Computed values

In the lab, Ag2PbO2 (C2/c) shows b = 8.704 Å (crystal structure refinement, on the paper's own axes). According to r2SCAN, Ag2PbO2 (space group C2/c) (-4.5% biaxial strain in the (001) plane) has a lattice parameter along the a axis of 8.285 Å, a cell length b of 8.500 Å, a c lattice constant of 6.053 Å, a ρ of 8.928 g/cm³, an average nearest-neighbor distance of 2.126 Å and a minimum distance from Ag to its nearest neighbors of 2.097 Å. According to rev-vdW-DF2, In2SbF (space group P-6m2, no. 187) has a lattice parameter along the a axis of 3.312 Å, a c lattice constant of 20.86 Å, a ρ of 6.208 g/cm³, an average nearest-neighbor distance of 2.851 Å, a minimum distance from In to its nearest neighbors of 2.409 Å and a maximum distance from In to its first-shell neighbors of 3.328 Å. At the PBE level, V4Fe4Si7 (space group I4/mmm, no. 139) shows a lattice parameter along the a axis of 12.36 Å and a c lattice constant of 4.812 Å. According to PBE, CdZn4Se5 (space group I-4m2) has a lattice parameter along the a axis of 4.106 Å, a c lattice constant of 29.25 Å, a ρ of 5.176 g/cm³ and an average nearest-neighbor distance of 2.505 Å. At the PBEsol level, Fe9PtPdNi (space group Amm2) (-1.5% biaxial strain in the (100) plane) shows a lattice parameter along the a axis of 3.721 Å, a cell length b of 5.046 Å, a c lattice constant of 15.15 Å, a ρ of 10.08 g/cm³, an average nearest-neighbor distance of 2.462 Å and a minimum distance from Fe to its nearest neighbors of 2.411 Å. According to PBEsol, a sheet of SnSSe has a lattice parameter along the a axis of 3.724 Å, an average nearest-neighbor distance of 2.626 Å and a thickness d from the bottommost to the topmost atom of 3.063 Å. At the PBEsol level, InGaSb2 (space group P3m1) (-1% biaxial strain in the (0001) plane) shows a lattice parameter along the a axis of 4.398 Å, a c lattice constant of 7.375 Å, a ρ of 5.753 g/cm³, an average nearest-neighbor distance of 2.683 Å, a minimum distance from In to its nearest neighbors of 2.754 Å and a maximum distance from In to its first-shell neighbors of 2.809 Å. At the PBEsol level, Ge3Si3N8 (space group C2, no. 5) (-1% (010) biaxial strain) shows a lattice parameter along the a axis of 9.276 Å, a cell length b of 6.716 Å, a c lattice constant of 6.513 Å, a ρ of 4.750 g/cm³, an average nearest-neighbor distance of 1.759 Å and a minimum distance from N to its nearest neighbors of 1.727 Å. According to PBEsol, ScInN2 (space group C2/m) (-1% biaxial strain in the (001) plane) has a lattice parameter along the a axis of 10.60 Å, a cell length b of 3.204 Å, a c lattice constant of 5.612 Å, a ρ of 6.625 g/cm³, an average nearest-neighbor distance of 2.240 Å and a minimum distance from Sc to its nearest neighbors of 2.210 Å. According to PBEsol, Pt2CoNi (space group Cmmm, no. 65) (+2% (010) biaxial strain) has a lattice parameter along the a axis of 5.451 Å, a cell length b of 7.053 Å, a c lattice constant of 2.724 Å, a ρ of 16.10 g/cm³, an average nearest-neighbor distance of 2.612 Å and a minimum distance from Ni to its nearest neighbors of 2.612 Å. According to PBEsol, Na2Nb3S6 (space group R32) has a lattice parameter along the a axis of 5.788 Å, a c lattice constant of 43.17 Å, a ρ of 4.113 g/cm³, an average nearest-neighbor distance of 2.529 Å, a minimum distance from Nb to its nearest neighbors of 2.462 Å and a maximum distance from Nb to its first-shell neighbors of 2.476 Å. According to PBE, Ba2FeNbO6 (space group P4/mmm) (-1.5% biaxial strain in the (001) plane) has a lattice parameter along the a axis of 3.979 Å, a c lattice constant of 8.624 Å, a ρ of 6.316 g/cm³, an average nearest-neighbor distance of 2.152 Å, a minimum distance from Nb to its nearest neighbors of 1.984 Å and a maximum distance from Nb to its first-shell neighbors of 1.990 Å.